Within DFT (PBEsol), ordered Zr0.75Ti0.25O2 (space group Pm-3m, cubic) is found to have a density of 5.973 g/cc, an average distance from each atom to its closest neighbor of 2.138 Å, an a-axis lattice constant of 5.000 Å and an average Ti-site bond length (8 nearest neighbors) of 2.125 Å.
Within DFT (PBEsol), MnS (space group Fm-3m) (remark: not the ground state) is found to have a density of 4.764 g/cc, an average distance from each atom to its closest neighbor of 2.475 Å, an a-axis lattice constant of 4.950 Å and an average Mn-site bond length (6 nearest neighbors) of 2.475 Å. In the lab, it shows a = 5.202 Å (rock salt, 130 K). In the lab, MnS (alabandite, Fm-3m) shows a density of 4.05 g/cm³ (given as specific gravity, natural mineral).
BaSrZrNbO6 (space group F-43m, cubic) (+1.6% (110) biaxial strain) was studied in DFT (PBEsol), where its density equals 5.981 g/cc, its average distance from each atom to its closest neighbor equals 2.196 Å, its shortest Sr–neighbor distance in the first coordination shell equals 2.861 Å, its longest center-to-vertex distance in the Sr coordination polyhedron equals 2.965 Å and its perpendicular strain ε⊥ along the (110) normal equals -1.257 %.
Within DFT (PBEsol), ZrMoSiGe (space group P4/mmm) is found to have a density of 7.476 g/cc, an average distance from each atom to its closest neighbor of 2.669 Å, an a-axis lattice constant of 4.445 Å, a cell parameter along the c axis of 6.473 Å and an average Mo-site bond length (12 nearest neighbors) of 2.788 Å.
ordered PbSi0.5Ge1.5 (space group P3m1, trigonal) was studied in DFT (r2SCAN), where its density equals 6.529 g/cc, its average distance from each atom to its closest neighbor equals 2.580 Å, its a-axis lattice constant equals 4.267 Å, its cell parameter along the c axis equals 21.30 Å and its average Pb-site bond length (4 nearest neighbors) equals 2.679 Å.
Within DFT (PBEsol), InB2P3 (space group Imm2, orthorhombic) is found to have a density of 4.203 g/cc, an average distance from each atom to its closest neighbor of 2.066 Å, an a-axis lattice constant of 3.408 Å, a b-axis length of 10.45 Å, a cell parameter along the c axis of 5.087 Å and an average B-site bond length (4 nearest neighbors) of 2.012 Å.
InSe (space group I4/mcm, tetragonal) was studied in DFT (PBEsol), where its density equals 6.135 g/cc, its average distance from each atom to its closest neighbor equals 2.801 Å, its a-axis lattice constant equals 7.907 Å, its cell parameter along the c axis equals 6.711 Å and its average Se-site bond length (2 nearest neighbors) equals 2.616 Å. Experiment gives InSe (phase not stated) a density of 5.55 g/cm³.
KAgO (space group I4/mmm, tetragonal) was studied in DFT (PBEsol), where its density equals 4.172 g/cc, its average distance from each atom to its closest neighbor equals 2.245 Å, its a-axis lattice constant equals 9.760 Å, its cell parameter along the c axis equals 5.447 Å and its average Ag-site bond length (2 nearest neighbors) equals 2.035 Å. Measurements on it find a = 9.925, c = 5.458 Å (diffraction). Measurements on KAgO (tetragonal, I-4) find a density of 4.01 g/cm³ (directly measured density).
Mn3BN3 (space group P4/mmm, tetragonal) was studied in DFT (PBEsol), where its density equals 6.149 g/cc, its average distance from each atom to its closest neighbor equals 1.761 Å, its a-axis lattice constant equals 2.931 Å, its cell parameter along the c axis equals 6.843 Å and its mean radius of the first coordination shell around the manganese site equals 2.056 Å.
Within DFT (PBEsol), CuPbF6 (space group P-1) is found to have a density of 5.419 g/cc, an average distance from each atom to its closest neighbor of 1.974 Å, an a-axis lattice constant of 5.356 Å, a b-axis length of 5.366 Å, a cell parameter along the c axis of 5.597 Å and an average Pb-site bond length (6 nearest neighbors) of 2.115 Å.
BaCaNb2O6 (space group P4/mmm, tetragonal) was studied in DFT (PBE), where its density equals 5.653 g/cc, its average distance from each atom to its closest neighbor equals 2.200 Å, its a-axis lattice constant equals 5.763 Å, its cell parameter along the c axis equals 4.062 Å and its average Ca-site bond length (12 nearest neighbors) equals 2.857 Å.
Ag3As (space group Pmm2) was studied in DFT (r2SCAN), where its density equals 9.259 g/cc, its average distance from each atom to its closest neighbor equals 2.873 Å, its a-axis lattice constant equals 2.971 Å, its b-axis length equals 4.715 Å, its cell parameter along the c axis equals 5.102 Å and its average As-site bond length (12 nearest neighbors) equals 2.937 Å.
Within DFT (PBEsol), In2BAs3 (space group P3m1, trigonal) is found to have a density of 5.543 g/cc, an average distance from each atom to its closest neighbor of 2.359 Å, an a-axis lattice constant of 4.001 Å, a cell parameter along the c axis of 10.05 Å and an average In-site bond length (4 nearest neighbors) of 2.569 Å.
Cd3ZnS4 (space group P-43m) (+0.5% biaxial strain in the (001) plane) was studied in DFT (PBEsol), where its density equals 4.735 g/cc, its average distance from each atom to its closest neighbor equals 2.409 Å, its shortest Zn–neighbor distance in the first coordination shell equals 2.343 Å, its longest center-to-vertex distance in the Zn coordination polyhedron equals 2.343 Å and its perpendicular strain ε⊥ along the (001) normal equals -0.710 %.
Within DFT (PBE), ZrTaCSi (space group R3m, rhombohedral) is found to have a density of 8.575 g/cc, an average distance from each atom to its closest neighbor of 2.356 Å, an a-axis lattice constant of 3.226 Å and a cell parameter along the c axis of 20.13 Å.
LuBi2O4Cl (space group P4/mmm, tetragonal) was studied in DFT (PBEsol), where its density equals 8.955 g/cc, its average distance from each atom to its closest neighbor equals 2.371 Å, its a-axis lattice constant equals 3.817 Å, its cell parameter along the c axis equals 8.810 Å and its average Lu-site bond length (8 nearest neighbors) equals 2.330 Å. Experiment gives it a = 3.823, c = 8.856 Å (powder X-ray diffraction).
MnCoNi2 (space group F-43m, cubic) was studied in DFT (PBE), where its density equals 8.295 g/cc, its average distance from each atom to its closest neighbor equals 2.468 Å, its a-axis lattice constant equals 5.700 Å and its average Mn-site bond length (8 nearest neighbors) equals 2.468 Å.
Sc2InGaN4 (space group P3m1, trigonal) (P3m1 site ordering, fraction of unlike pairs = 10%) was studied in DFT (PBE), where its density equals 4.811 g/cc, its average distance from each atom to its closest neighbor equals 2.071 Å, its a-axis lattice constant equals 3.471 Å and its cell parameter along the c axis equals 21.87 Å.
Within DFT (PBEsol), Fe (space group Fm-3m, cubic) (remark: doubtful) is found to have a density of 9.422 g/cc, an average distance from each atom to its closest neighbor of 2.405 Å, an a-axis lattice constant of 3.402 Å and an average Fe-site bond length (12 nearest neighbors) of 2.405 Å. As measured, Fe (Fm-3m) has a = 3.577 Å (nanostructure). As measured, Fe (alpha, Im-3m) has a density of 7.874 g/cm³.
YOs4Sb12 (space group Im-3, cubic) was studied in DFT (PBE), where its density equals 9.187 g/cc, its average distance from each atom to its closest neighbor equals 2.698 Å, its a-axis lattice constant equals 9.418 Å and its average Y-site bond length (12 nearest neighbors) equals 3.502 Å.
Al5P3AsSb (space group R3m, rhombohedral) was studied in DFT (r2SCAN), where its density equals 3.120 g/cc, its average distance from each atom to its closest neighbor equals 2.411 Å, its a-axis lattice constant equals 3.992 Å, its cell parameter along the c axis equals 49.10 Å and its average Al-site bond length (4 nearest neighbors) equals 2.451 Å.
Within DFT (PBEsol), TiFeO3 (space group R3c, rhombohedral) is found to have a density of 4.984 g/cc, an average distance from each atom to its closest neighbor of 1.921 Å, an a-axis lattice constant of 5.038 Å, a cell parameter along the c axis of 13.80 Å and an average Ti-site bond length (6 nearest neighbors) of 1.994 Å. In experiments on TiFeO3 (R3c), the density is 4.9 g/cm³ (wangdaodeite (LiNbO3 type)) and a = 5.123, c = 13.76 Å (powder diffraction).
ordered Sn0.5Ge0.5S (space group P4mm, tetragonal) was studied in r2SCAN+rVV10, where its density equals 4.538 g/cc, its average distance from each atom to its closest neighbor equals 2.586 Å, its a-axis lattice constant equals 4.697 Å, its cell parameter along the c axis equals 4.237 Å and its average S-site bond length (4 nearest neighbors) equals 2.621 Å.
Within DFT (PBEsol), Ga5AlN5Sb (space group P3m1) is found to have a density of 5.764 g/cc, an average distance from each atom to its closest neighbor of 1.998 Å, an a-axis lattice constant of 3.159 Å, a cell parameter along the c axis of 18.91 Å and an average N-site bond length (4 nearest neighbors) of 1.938 Å.
ZrCo2H4 (space group I41/a) was studied in DFT (PBE), where its density equals 6.662 g/cc, its average distance from each atom to its closest neighbor equals 1.708 Å, its a-axis lattice constant equals 5.227 Å, its cell parameter along the c axis equals 7.778 Å and its average Co-site bond length (4 nearest neighbors) equals 1.672 Å.
Within PBE+D3(BJ), GaBNSb (space group P-6m2, hexagonal) is found to have a density of 4.919 g/cc, an average distance from each atom to its closest neighbor of 2.028 Å, an a-axis lattice constant of 3.513 Å, a cell parameter along the c axis of 6.831 Å and an average Sb-site bond length (3 nearest neighbors) of 2.028 Å.
hcp Rh (space group P63/mmc) was studied in DFT (PBE), where its density equals 12.04 g/cc, its average distance from each atom to its closest neighbor equals 2.704 Å, its a-axis lattice constant equals 2.731 Å, its cell parameter along the c axis equals 4.395 Å and its average Rh-site bond length (12 nearest neighbors) equals 2.718 Å. When Rh (cubic, Fm-3m) is measured, the density is 12.4 g/cm³.
BaSrZr2O6 (space group Pmm2, orthorhombic) was studied in DFT (PBEsol), where its density equals 5.814 g/cc, its average distance from each atom to its closest neighbor equals 2.206 Å, its a-axis lattice constant equals 4.152 Å, its b-axis length equals 8.298 Å, its cell parameter along the c axis equals 4.172 Å and its average Sr-site bond length (4 nearest neighbors) equals 2.709 Å.
Within DFT (r2SCAN), Nb2CN (space group Fd-3m, cubic) is found to have a density of 7.950 g/cc, an average distance from each atom to its closest neighbor of 2.203 Å and an a-axis lattice constant of 8.912 Å.
SnMoS4 (space group P3m1, trigonal) was studied in rev-vdW-DF2, where its density equals 4.650 g/cc, its average distance from each atom to its closest neighbor equals 2.502 Å, its a-axis lattice constant equals 3.473 Å, its cell parameter along the c axis equals 11.72 Å and its average S-site bond length (3 nearest neighbors) equals 2.502 Å.
Within DFT (PBEsol), LaPt5 (space group P6/mmm, hexagonal) is found to have a density of 16.93 g/cc, an average distance from each atom to its closest neighbor of 2.750 Å, an a-axis lattice constant of 5.375 Å, a cell parameter along the c axis of 4.369 Å and a mean radius of the first coordination shell around the platinum site of 2.682 Å. Experimentally, it has a = 5.393, c = 4.388 Å.
Within DFT (PBE), CuSc2Al3O8 (space group P1, triclinic) is found to have a density of 3.938 g/cc, an average distance from each atom to its closest neighbor of 1.871 Å, an a-axis lattice constant of 3.220 Å, a b-axis length of 5.666 Å, a cell parameter along the c axis of 8.536 Å and an average Sc-site bond length (6 nearest neighbors) of 2.142 Å.